Calculated properties

| crystal | space group | case | theory | remark | result | measured |
|---|---|---|---|---|---|---|
| TiZr₂O₆ | Immm | at 1.5 GPa | DFT (PBE) | - | calculated energy band gap 1.76 eV | - |
| zincblende boron nitride | - | +2.4% uniaxial strain along [110] | MACE-MPA-0+D3(BJ) (machine-learned potential) | - | mean atomic volume 6.0 Å³/atom | unstrained BN (F-43m): volume = 5.91 Å³/atom (diffraction) |
| caesium calcium hydride | Pm-3m | +2% biaxial strain in the (111) plane | DFT (PBEsol) | - | electron effective mass 0.45 mₑ | - |
| LaTaO2S2 | R-3m | - | SevenNet-l3i5 (machine-learned potential) | without LO-TO splitting | top zone-centre optical mode 626 cm^-1 | - |
| ordered In₀.₅Ga₀.₅P | P3m1 | +0.8% biaxial strain in the (0001) plane | GFN1-xTB (tight binding) | - | E_strain 1.316 meV per atom; mean in-plane stress (negative in compression) 1.113 GPa | - |
| ordered In₀.₅Al₀.₅N | P3m1 | +3% uniaxial strain along [0001] | r2SCAN meta-GGA | - | calculated minimum direct energy gap 0.773 eV | In0.5Al0.5N (alloy, wurtzite, P63mc): optical gap = 2.56 eV (film, sputtered on sapphire, degenerate n-type 10^20-10^21 cm-3, Burstein-Moss shifted) |
| cristobalite-like germanium(IV) selenide | I-42d | - | rVV10 | - | mean atomic volume 27.6 Å³/atom | - |
| VFeP₂S₆ | C2 | at 3 GPa | r2SCAN meta-GGA | - | maximum atom-resolved spin moment 3.224 μB | - |